{"formula": "cubic titanium(IV) carbide", "measured": "volume = 10.13 Å³/atom (diffraction)", "xc": "LDA", "volume [Å³/atom]": 9.6}
{"formula": "CsO6Te2", "sg": "R-3m, rhombohedral", "case": "-1% isotropic strain within the (11-20) plane", "measured": "unstrained CsO6Te2 (R-3m): volume = 15.51 Å³/atom (110 K, diffraction)", "xc": "GGA-PBEsol", "remark": "doubtful: the cells may differ in a second way, such as a distortion that only some of them made, so their differences needn't come from the stated change", "volume [Å³/atom]": 15.7}
{"formula": "AsFe4P", "sg": "P2_1/m, monoclinic", "case": "in the ferromagnetic phase", "xc": "GGA-PBE", "volume [Å³/atom]": 12.1}
{"formula": "Cd2STe", "sg": "R3m, rhombohedral", "xc": "PET-OMAD-S (machine-learned potential)", "volume [Å³/atom]": 29.2}
{"formula": "AlB2GaP4", "sg": "Pmm2, orthorhombic", "xc": "GGA-PBE", "volume [Å³/atom]": 16.5}
{"formula": "NiZnSn2", "sg": "P-3m1", "case": "-3% biaxial strain in the (0001) plane", "xc": "r²SCAN", "volume [Å³/atom]": 18.3}
{"formula": "Mg5Na2Sn3", "sg": "I4/mmm, tetragonal", "xc": "GGA-PBEsol", "volume [Å³/atom]": 25.5}
{"formula": "Cu3V2Sb4", "sg": "P63/mmc", "xc": "SevenNet-0 (machine-learned potential)", "volume [Å³/atom]": 18.8}